Simulation summary

## Nb2 Pb1 S6 (space group P-31m)
SevenNet-l3i5 (machine-learned potential) results
lowest zone-center optical phonon frequency (negative if imaginary): 23.10 cm^-1

## As1 Br1 C1 (space group R3m)
rVV10 results
lowest zone-center optical phonon frequency (negative if imaginary): 56.02 cm^-1

## C10H2CuF12O4 (space group P-1), under 2 GPa
r2SCAN+D3(BJ) results
atomic volume: 10 Å^3/atom
experimental value: C10H2CuF12O4 (P-1) at ambient pressure: volume = 12.02 Å³/atom (100 K, diffraction)

## K2 Pd1 Se2 (space group Cmc21)
PBEsol results
remark: doubtful
orientationally averaged effective hole mass (harmonic average): 1.505 m_0

## C6H11NO5 (space group P1), under 1 GPa
vdW-DF3-opt1 results
atomic volume: 8 Å^3/atom
experimental value: C6H11NO5 (P1) at ambient pressure: volume = 8.15 Å³/atom (150 K, diffraction)

## As3 B2 Ga1 (space group P63mc), (0001)-plane biaxial strain: -1%
r2SCAN results
remark: doubtful: the gap is so narrow that the bands may be crossed or inverted
theoretical lowest direct bandgap: 0.514 eV

## K2 Pd1 (space group P6/mmm)
LAK results
atomic volume: 31 Å^3/atom

## Al3 As2 Sb1 (space group Immm)
r2SCAN results
E_form: -0.2 eV atom⁻¹